DFT results

We ran r²SCAN on ZnInAlO4 in Imma and found that its volume is 11.1 Å³/atom.
We ran GGA-PBE on KScO2 in R-3m, rhombohedral (-1.6% biaxial strain in the (0001) plane) and found that its volume is 13.7 Å³/atom.
We ran CHGNet 0.3.0+D3(BJ) (machine-learned potential) on ε-indium(II) selenide in P-6m2, hexagonal (+1% biaxial strain in the (0001) plane) and found that its volume is 29.3 Å³/atom.
When PbHgSTe in P4/mmm is calculated with PET-MAD-S 1.6 (machine-learned potential), the volume is 28.2 Å³/atom.
We ran GGA-PBE on hafnium zirconate in P21/c, monoclinic and found that its volume is 12.9 Å³/atom.
When ZnMn2Se4 in Fd-3m, cubic (-1.2% biaxial strain in the (001) plane) is calculated with GGA-PBE, the volume is 21.7 Å³/atom.
We ran LDA on NiAs-type titanium monosulphide (-1% uniaxial strain along [0001]) and found that its volume is 13.9 Å³/atom. Measurements on unstrained TiS (P63/mmc) find a volume of 15.18 Å³/atom (diffraction).
We ran PBE+SOC on SnWO5 in I4mm (at 20 GPa) and found that its volume is 15.1 Å³/atom.
When Tl5Bi3 in I4/mcm, tetragonal (+1.5% uniaxial strain along [100]) is calculated with CHGNet 0.3.0 (machine-learned potential), the volume is 33.8 Å³/atom.
When In5AlN6 in Cm, monoclinic is calculated with PET-OMAD-S (machine-learned potential), the volume is 14.6 Å³/atom.
We ran GGA-PBEsol on Na4BrCl3 in Pm-3m and found that its volume is 22.9 Å³/atom.
We ran GFN1-xTB (tight binding) on SnGe in P3m1, trigonal (-2.4% biaxial strain in the (0001) plane) and found that its volume is 27.8 Å³/atom.
When AuCuAl4 in I422, tetragonal is calculated with GGA-PBEsol, the volume is 16.0 Å³/atom.
We ran PBE+D3(BJ) on Sn2SSe3 in P3m1 and found that its volume is 24.8 Å³/atom.
We ran MACE-MPA-0 (machine-learned potential) on NbIrGe in Pnma (+0.75% biaxial strain in the (001) plane) and found that its volume is 15.8 Å³/atom. Measurements on unstrained NbIrGe (Pnma) find a volume of 15.52 Å³/atom (diffraction).
When Ru2FePb in Fm-3m, cubic is calculated with GGA-PBE, the volume is 15.7 Å³/atom.